DFT results

| formula | symmetry | case | method | result | experiment |
|---|---|---|---|---|---|
| MgO | P63/mmc | temperature: 300 | r²SCAN | lattice thermal conductivity along the most conductive direction at 300 K (BTE, r2SCAN) 27.77 W/m·K; lattice contribution to the thermal conductivity at 300 K (directional average, single isotope per element, r2SCAN + BTE) 28.20 W/m·K; τ_4ph⁻¹/τ_tot⁻¹ for heat-carrying modes (r2SCAN-BTE, T = 300 K) 10.2 %; phonon mean free path at 50% cumulative lattice thermal conductivity at 300 K (BTE, r2SCAN) 17.5 nm; BTE-calculated LTC along the a axis at 300 K using r2SCAN 27.77 W/m·K; lattice thermal cond. κ_latt ∥ b (T = 300 K, r2SCAN, Boltzmann eq.) 27.77 W/m·K | MgO (Fm-3m): thermal conductivity 52 W/(m K) (300 K, handbook value) |
| Nb5TcNi2B6 | Cm | (310) surface, no spin | r²SCAN | surface formation energy 3.05 J m-2 | - |
| Pt2Te | P63/mmc | - | r²SCAN | degree of current spin polarization (negative when minority-spin dominated) 0.00 %; smallest unscreened plasma frequency for any polarisation direction 5.60 eV; largest principal value of the plasma frequency tensor 7.00 eV; ρλ figure of merit 10.8 10⁻¹⁶ Ω m²; ρ_0λ along the optimal transport axis 8.3 10⁻¹⁶ Ω m²; resistivity scaling figure of merit ρ_0 × λ (worst axis) 12.6 10⁻¹⁶ Ω m² | - |
| LiZrIrSn | F-43m | - | r²SCAN+rVV10 | formation energy -0.85 eV atom⁻¹ | - |
| ordered K0.5Na0.5SbSe2 (001) surface | P-1 | - | r²SCAN+rVV10 | surface formation energy 0.25 J m-2 | - |
| Li2ZnBr4 | Pnma | (210) surface | r²SCAN+rVV10 | surface formation energy 0.21 J m-2 | - |
| Cu2Ag6Zn3Si2 | Pmma | - | r²SCAN | mass per unit volume 8.47 g/cm³; cohesive energy 2.96 eV atom⁻¹; DOS(E_F) 0.238 per eV per atom | - |
| Ti3S4 | P-3m1 | - | rev-vdW-DF2 | net magnetic moment μ 0.00 Bohr magnetons per atom | - |